Computed values

formula & symmetry & system & theory & result & experimental value \\
\hline
tetragonal ordered CdSe$_{0.5}$Te$_{0.5}$ & #115 & - & DFT (LDA) & bulk modulus B 54 GPa & - \\
SiO2 & Ima2 & +2% biaxial strain in the (001) plane, other dimensions held & DFT-PBEsol & E$_{strained}$ − E$_{unstrained}$ 4.776 meV atom⁻¹; mean in-plane stress (negative in compression) 2.494 GPa & - \\
monoclinic SrPSe$_{3}$ & #14 & -1.5% (001) biaxial strain & PET-MAD-S 1.6 (machine-learned potential) & volume per atom 27 Å³ per atom & unstrained SrPSe3 (P21/c): volume 26.68 Å³/atom (diffraction) \\
CdHfBr6 & R3 & - & PBE+D3(BJ) & C33 20.48 GPa; C44 4.81 GPa; ν (Hill average) 0.266 & - \\